2H-GaS, sheet, 1-layer
functional: r²SCAN+D3(BJ)
CBM depth below vacuum: 3.73 eV

CuPt-type In0.5Ga0.5P, (11-20)-oriented surface, 8.0 Å thick film
functional: r2SCAN
CBM depth below vacuum: 3.91 eV

LiNa5C6 in Imm2, (010)-oriented surface, 6.1 Å thick film
functional: HSE06@PBE
CBM depth below vacuum: 0.99 eV

BiRbO2 in C2/c, (001)-oriented surface, 7.6 Å thick film
functional: PBE
CBM depth below vacuum: 2.28 eV

SnHfO4 in P2/c, (001)-oriented surface, 5.3 Å thick film
functional: PBE
CBM depth below vacuum: 3.89 eV

zircon-type ZrSiO4, (110)-oriented surface, 7.0 Å thick film
functional: RPBE
CBM depth below vacuum: 3.54 eV

Ga3InNa2O6, sheet
functional: HSEsol
remark: doubtful
CBM depth below vacuum: 3.46 eV

GeS in R3m, (11-20) surface, 9.4 Å film
functional: PBEsol
CBM depth below vacuum: 4.03 eV
measured: GeS (Pnma): electron affinity 4.11 eV (photoemission ionisation energy minus band gap)

wurtzite InP in P63mc, (10-10) surface, 14.6 Å film
functional: PBE
CBM depth below vacuum: 4.29 eV
measured: InP (F-43m): electron affinity 4.38 eV (p-type)

zinc-blende CdTe, (110)-oriented surface, 9.3 Å thick film
functional: revPBE
CBM depth below vacuum: 3.59 eV
measured: CdTe (F-43m): electron affinity 4.28 eV

ordered MoS0.5Se1.5 in C2/m, sheet, 1-layer
functional: LDA
remark: doubtful
CBM depth below vacuum: 4.25 eV

SbAsI6 in R3, sheet, 2-layer stack
functional: revPBE+D3(BJ)
remark: doubtful
CBM depth below vacuum: 3.79 eV

ferruccite (NaBF4) in Cmcm, (001)-oriented surface, 6.9 Å thick film
functional: r2SCAN
CBM depth below vacuum: 0.92 eV

wurtzite AlAs, (11-20)-oriented surface, 4.0 Å thick film
functional: r²SCAN+D3(BJ)
CBM depth below vacuum: 3.64 eV
measured: AlAs (F-43m): electron affinity 3.5 eV (approximate value)

NbTaO5 in P2_1/m, (010)-oriented surface, 7.7 Å thick film
functional: LDA
CBM depth below vacuum: 4.38 eV

Bi2O3 in P-421c, (001) surface, 8.3 Å film
functional: optB88-vdW
CBM depth below vacuum: 4.76 eV